Calculated properties

r2SCAN+U gives FrCo3O6 [C2/m] a largest sphere-integrated spin magnetisation of 1.05 μ_B.
r2SCAN meta-GGA predicts that Au12 Mn1 Zn3 [P-6m2] has a largest sphere-integrated spin magnetisation of 4.39 μ_B.
r2SCAN+rVV10 gives CsCeNiS3 [Cmcm] a largest sphere-integrated spin magnetisation of 0.87 μ_B.
r2SCAN meta-GGA predicts that CrFeRh2 [Pmmm] has a largest sphere-integrated spin magnetisation of 3.23 μ_B.
r2SCAN meta-GGA gives Co2 Ga1 La1 [R-3m] a largest sphere-integrated spin magnetisation of 1.72 μ_B.
r2SCAN meta-GGA gives Co2 Sn2 Th1 [P4/nmm] a largest sphere-integrated spin magnetisation of 1.35 μ_B.
r2SCAN+U gives Mg6NiCrO8 [P4/mmm] a largest sphere-integrated spin magnetisation of 3.11 μ_B.
r2SCAN meta-GGA predicts that defect chalcopyrite MnGa2Se4 has a largest sphere-integrated spin magnetisation of 4.30 μ_B. Experimentally, it has an ordered moment of 4.8 μB (for Mn, neutron powder diffraction at 4.2 and 3 K).